[r2SCAN0] Ga6P2AsSb3 (P3m1): calculated band-gap energy = 0.85 eV
[r2SCAN] In3AsS2 (Immm, no. 71), with the lattice vectors of Sc3AsS2: mean nearest-neighbour distance = 2.629 Å, mean distance between the indium site and the 6 closest atoms = 2.652 Å
[HISS] Lu2Ge2O7 (C2/m, no. 12) (remark: without LO-TO splitting): ω_max(Γ) = 1030 cm⁻¹
[PBEsol] CsNbO3 (R3m): calculated lowest direct band-gap energy E_dir = 3.394 eV
[HSE06] Zn2SiSeS3 (P1): V/N = 21.2 Å3/atom
[GFN1-xTB (tight binding)] zirconium sulfide (Zr2S) (P63/mmc, no. 194), uniaxial strain ∥ [0001]: -1.5%: lowest zone-centre optic mode frequency (negative when imaginary) = 41.72 cm⁻¹
[HSE06] Zr-Ir-Cu compound ZrIrCu (Cmcm, no. 63): N(E) within ~0.2 eV of E_F = 0.467 states/eV per atom, Hill-averaged shear modulus G_H = 60.07 GPa, E_Hill = 162.3 GPa, Poisson's ratio (Voigt–Reuss–Hill average) = 0.351, longitudinal wave velocity of the polycrystalline aggregate = 4.721 km/s, transverse sound velocity v_t of the polycrystalline aggregate = 2.262 km/s
[LDA] molybdenum phosphide (MoP2) (Cmc21, no. 36), uniaxial [100] strain of -1.5%, laterally clamped: N(E) within ~0.2 eV of E_F = 0.167 states/eV per atom
[r2SCAN] SrGa4O7 (C2/c), +1.5% uniaxial strain along [010], other dimensions held: calculated band-gap energy = 3.11 eV
[r2SCAN] Pd-Hf-Sn compound Pd6HfSn (Fm-3m, no. 225): bulk modulus = 184 GPa
[r2SCAN] Ag-Sn-In compound Ag4SnIn (P4/mmm, no. 123): N(E) within ~0.2 eV of E_F = 0.253 states/eV per atom
[optB88-vdW] Cs2Ag2Cd2Te3Se (C2, no. 5) (remark: doubtful): harmonic average of the effective mass of holes over crystal directions = 0.401 m₀
[PET-MAD-S 1.6+D3(BJ) (machine-learned potential)] bismuth rhodium iodide (BiRhI6) (C2, no. 5): lowest zone-centre optic mode frequency (negative when imaginary) = 23.95 cm⁻¹
[TPSS] BaCuAs2 (Cmcm): calculated band-gap energy = 0.00 eV
[r2SCAN] epsilon-FeSi-type NiSi: length of lattice vector a = 4.465 Å, density = 6.476 g/cm³, mean nearest-neighbour distance = 2.334 Å, minimum first-shell coordination distance d_min of Ni = 2.334 Å, maximum first-shell Ni–neighbour separation r_max = 2.419 Å [expt.: NiSi (B31 (MnP type), Pnma): density 5.86 g/cm³]
[rMS-RPBEl] Y-Pt-Zn compound Y2PtZn (P4/mmm, no. 123): N(E) within ~0.2 eV of E_F = 0.526 states/eV per atom, Fermi velocity averaged over the Fermi surface = 5.429 10⁵ m/s
[MACE-MPA-0 (machine-learned potential)] thallium barium tin telluride (Tl2BaSn2Te4) (C2/m, no. 12), uniaxial strain ∥ [010]: -1.5%: V/N = 37.9 Å3/atom
[PBEsol] ytterbium manganese antimonide (YbMn2Sb2) (P-3m1, no. 164) (remark: not the ground state): V/N = 21.9 Å3/atom [expt.: volume 26.35 Å³/atom (diffraction)]
[r2SCAN+rVV10] Bi2STeSe (P2/m): mean distance between the bismuth site and the 6 closest atoms = 2.967 Å
[PBEsol] Mg-Pt-Pd-Sn compound MgPtPdSn (F-43m, no. 216), with the lattice vectors of MgPtPdAl: calculated band-gap energy = 0.00 eV
[r2SCAN] diamond (C), under biaxial strain of +2.4% in the (110) plane: energy difference ΔE with respect to the unstrained lattice = 23.96 meV per atom, average in-plane normal stress (+ tensile, − compressive) = 27.49 GPa
[mBJ] Rb2Li4PSb (Pmm2, no. 25): harmonic average of the effective mass of holes over crystal directions = 0.516 m₀
[HSE06] Ba4Zn3AgGe4 (I-42m): V/N = 27.2 Å3/atom
[vdW-DF3-opt1] Ti-Cr compound Ti2Cr (Cmcm, no. 63), at 8 GPa: calculated band-gap energy = 0.00 eV